HSE06 predicts that Al(SO4)F in Pnma has a volume of 11 Å3/atom.
PBE predicts that NiSi2 in Fm-3m has a volume of 13 Å3/atom. Experiment gives NiSi2 (Fm-3m) a volume of 13.17 Å³/atom (diffraction).
r2SCAN+rVV10 gives ordered Rb0.75Li0.25BeAs in P-3m1 a volume of 22 Å3/atom.
r2SCAN+U+rVV10 gives Rb2WCl6 in I4/mmm a volume of 27 Å3/atom. As measured, Rb2WCl6 (Fm-3m) has a volume of 27.42 Å³/atom (293 K, diffraction).
PBE gives Ni2P in Fm-3m a volume of 12 Å3/atom. In experiments on Ni2P (P-62m), the volume is 11.17 Å³/atom (diffraction).
r2SCAN+rVV10 predicts that Sr2FeAs2 in Ibam has a volume of 26 Å3/atom.
r2SCAN+rVV10 predicts that CaSnO3 in Pnma has a volume of 12 Å3/atom. In experiments on it, the volume is 12.42 Å³/atom (diffraction).
r2SCAN+U predicts that Cd2VTcO6 in P21/c has a volume of 11 Å3/atom.
r²SCAN gives InNb2Mo2O6 in P4/mbm a volume of 13 Å3/atom.
r2SCANh predicts that Y2HfWO8 in C2 has a volume of 12 Å3/atom.
r2SCAN+D4 predicts that Cl2O3 in P212121 has a volume of 18 Å3/atom.
r²SCAN gives ErYCl6 in P-3 a volume of 24 Å3/atom.
r2SCANh gives K3Na3Lu8O15 in P3m1 a volume of 14 Å3/atom.
r²SCAN gives Ta4Ir3Pd in P4/mmm a volume of 16 Å3/atom.
optB86b-vdW gives SbCl5·H2O in P1 a volume of 23 Å3/atom.
r²SCAN predicts that AgHgSBr in Pmc21 has a volume of 27 Å3/atom. When AgHgSBr (Pmma) is measured, the volume is 26.49 Å³/atom (diffraction).
r²SCAN predicts that Cu2ZnGeS4 in P-42m has a volume of 19 Å3/atom.
r²SCAN predicts that LaThOF5 in P-6m2 has a volume of 13 Å3/atom.
r2SCAN+rVV10 predicts that USbTe in P4/nmm has a volume of 29 Å3/atom. When it is measured, the volume is 28.15 Å³/atom (diffraction).
r2SCAN+U+rVV10 predicts that tetragonal spinel CdMn2O4 has a volume of 12 Å3/atom.
r²SCAN gives SrCoIO6 in P312 a volume of 13 Å3/atom.
r²SCAN gives EuBrF in Pnma a volume of 23 Å3/atom.
r²SCAN gives Sc2Pt2In in P3m1 a volume of 20 Å3/atom.
r2SCAN+rVV10 gives bertrandite (Be4Si2O7(OH)2) a volume of 9 Å3/atom. In experiments on it, the volume is 8.94 Å³/atom (diffraction).
HSE06 gives RbSrBi in P4/nmm a volume of 48 Å3/atom.
PBE predicts that ZnMnCr2O6 in R3 has a volume of 10 Å3/atom.
HSE06 gives ordered Cs0.5K0.5Cu2P in R3m a volume of 28 Å3/atom.
r2SCAN+U+rVV10 gives Cs2KCrF5 in I4/mmm a volume of 20 Å3/atom.
r²SCAN gives BaMn3O6 in C2/m a volume of 11 Å3/atom.
r²SCAN gives Ta2VWN6 in Pmm2 a volume of 10 Å3/atom.
r²SCAN gives Ca2ZrO4 in P21/c a volume of 14 Å3/atom.
r2SCAN+U predicts that TlNi3O6 in C2/m has a volume of 12 Å3/atom.